Simulation summary

At the DFT (r2SCAN) level, As at the S position (site 2 of 4) in ordered Mg0.25Zn0.75S (P3m1) (25% As-doped) shows a unit-cell parameter a of 3.829 Å, a lattice constant c of 13.15 Å, a ⟨d⟩ from the doped site to its 4 NNs of 2.466 Å and a change in average atomic volume of 2.800 %. According to DFT-PBEsol, Se at the P position (site 8 of 8) in ordered In0.375Al0.625P (Cm) (substituted fraction x = 1/16) has a unit-cell parameter a of 26.02 Å, a lattice parameter b of 3.985 Å, a lattice constant c of 6.915 Å, a ⟨d⟩ from the doped site to its 4 NNs of 2.578 Å and a change in average atomic volume of 0.788 %. At the DFT-PBE level, an ultrathin sheet of Hf3S4Se2 shows a unit-cell parameter a of 3.688 Å, a lattice parameter b of 19.16 Å and a separation of the outermost nuclei along the surface normal of 3.069 Å. At the DFT-PBEsol level, beta-Ge3N4 (P6_3/m) shows a unit-cell parameter a of 8.093 Å and a lattice constant c of 3.098 Å. Experiment gives it a = 8.032 Å (powder diffraction). At the DFT-PBEsol level, NbWGeSi3 (Pm) shows a unit-cell parameter a of 4.642 Å, a lattice parameter b of 4.602 Å and a lattice constant c of 8.004 Å. At the DFT-PBE level, Br at the Te position in ordered Hg0.5Zn0.5Se0.5Te0.5 (Pmm2) (substituted fraction x = 1/8) shows a unit-cell parameter a of 4.302 Å, a lattice parameter b of 4.396 Å, a lattice constant c of 6.356 Å, a ⟨d⟩ from the doped site to its 4 NNs of 2.964 Å and a change in average atomic volume of 0.781 %. According to DFT-PBE, WMoSb2 (P-6m2) has a unit-cell parameter a of 3.571 Å, a lattice constant c of 7.255 Å, a D_calc of 10.85 g cm⁻³, a mean nearest-neighbour distance of 2.744 Å and a minimum distance between any two atoms of 2.743 Å. At the DFT-PBE level, monoclinic GaAlO3 shows a unit-cell parameter a of 11.02 Å, a lattice parameter b of 2.978 Å, a lattice constant c of 6.204 Å, a D_calc of 4.906 g cm⁻³, a mean nearest-neighbour distance of 1.847 Å and a cell angle beta (conventional cell) of 105.7 degrees. According to DFT (r2SCAN), N at the O position in α-Ga2O3 (16.7% N-doped) has a unit-cell parameter a of 5.047 Å, a lattice constant c of 13.48 Å, a ⟨d⟩ from the doped site to its 4 NNs of 2.046 Å and a change in average atomic volume of 2.235 %. According to DFT-PBEsol, In at the Si position in HgSiN2 (R3m) (substituted fraction x = 1/7) has a unit-cell parameter a of 3.157 Å, a lattice constant c of 17.73 Å, an avg. dopant–NN distance of 2.043 Å and a change in average atomic volume of 3.061 %. According to PBE+D3(BJ), 4H-SnS2 has a unit-cell parameter a of 3.668 Å and a lattice constant c of 11.63 Å. Experiment gives it a = 3.65, c = 11.8 Å (berndtite-4H). At the DFT-PBEsol level, P substituting for Te (site 1 of 2) in Cd3SSeTe (P3m1) (16.7% P) shows a unit-cell parameter a of 4.292 Å, a lattice constant c of 21.32 Å, a ⟨d⟩ from the doped site to its 4 NNs of 2.476 Å and a change in average atomic volume of -2.123 %. At the DFT-PBEsol level, t-Te shows a unit-cell parameter a of 4.313 Å, a lattice constant c of 5.961 Å, a D_calc of 6.621 g cm⁻³, a mean nearest-neighbour distance of 2.913 Å and a minimum distance between any two atoms of 2.913 Å. Experimentally, it has a = 4.45, c = 5.93 Å (298 K) and a density of 6.25 g/cm³ (hexagonal chains, 298 K). According to DFT-PBEsol, Zr at the W position in Mo2W (P-3m1) (substituted fraction x = 1/9) has a unit-cell parameter a of 4.445 Å, a lattice constant c of 2.736 Å, a ⟨d⟩ from the doped site to its 8 NNs of 2.768 Å and a change in average atomic volume of 1.026 %. At the DFT-PBEsol level, Fe3C (Pnma) shows a unit-cell parameter a of 4.935 Å, a lattice parameter b of 6.680 Å and a lattice constant c of 4.369 Å. Experiment gives it a = 5.085, b = 6.736, c = 4.514 Å (20 K, diffraction, on the paper's own axes). According to DFT-PBEsol, Hf at the Zr position in TaZrN2 (P-6m2) (substituted fraction x = 1/9) has a unit-cell parameter a of 3.036 Å, a lattice constant c of 5.525 Å, a ⟨d⟩ from the doped site to its 6 NNs of 2.254 Å and a change in average atomic volume of -0.205 %. At the DFT-PBEsol level, Hf2AuCuSi4 (P-4m2) shows a unit-cell parameter a of 3.714 Å and a lattice constant c of 9.020 Å. According to DFT-PBEsol, La2SO6 (C2/c) has a unit-cell parameter a of 14.30 Å, a lattice parameter b of 4.253 Å, a lattice constant c of 8.314 Å, a D_calc of 5.575 g cm⁻³, a mean nearest-neighbour distance of 1.876 Å and a cell angle beta (conventional cell) of 107.0 degrees. In the lab, it shows a = 14.349, b = 4.285, c = 8.386 Å (powder, neutron and X-ray diffraction, on the paper's own axes) and a density of 5.58 g/cm³ (X-ray density). According to rVV10, ordered Sn0.5Ge0.5Sb2Se4 (C2/m) has a unit-cell parameter a of 26.09 Å, a lattice parameter b of 4.142 Å, a lattice constant c of 7.196 Å, a D_calc of 5.621 g cm⁻³, a mean nearest-neighbour distance of 2.866 Å and a cell angle beta (conventional cell) of 95.36 degrees. According to DFT-PBE, an ultrathin sheet of SnPbBr4 (remark: doubtful: a reported test of magnetic order or of stability may not show what is said of it) has a unit-cell parameter a of 4.432 Å and a lattice parameter b of 7.676 Å. At the DFT-PBE level, LiBC5 (Amm2) shows a unit-cell parameter a of 3.862 Å, a lattice parameter b of 7.646 Å and a lattice constant c of 4.429 Å. At the DFT-PBEsol level, NiPt3Si4 (Cmc2_1) shows a unit-cell parameter a of 7.052 Å, a lattice parameter b of 11.74 Å, a lattice constant c of 5.478 Å, a D_calc of 11.07 g cm⁻³, a mean nearest-neighbour distance of 2.365 Å and an average bond length from Ni to its 10 closest atoms of 2.585 Å. According to DFT (r2SCAN), a substitutional Ga impurity (site 2 of 2) in 4H-Ge (3.12% Ga-doped) has a unit-cell parameter a of 4.000 Å, a lattice constant c of 13.16 Å, a ⟨d⟩ from the doped site to its 4 NNs of 2.432 Å and a change in average atomic volume of -0.020 %. According to DFT (r2SCAN), ordered Sc0.5In0.5N (Cm) has a unit-cell parameter a of 16.77 Å, a lattice parameter b of 3.258 Å, a lattice constant c of 5.630 Å, a D_calc of 6.453 g cm⁻³, a mean nearest-neighbour distance of 2.265 Å and a cell angle beta (conventional cell) of 109.5 degrees.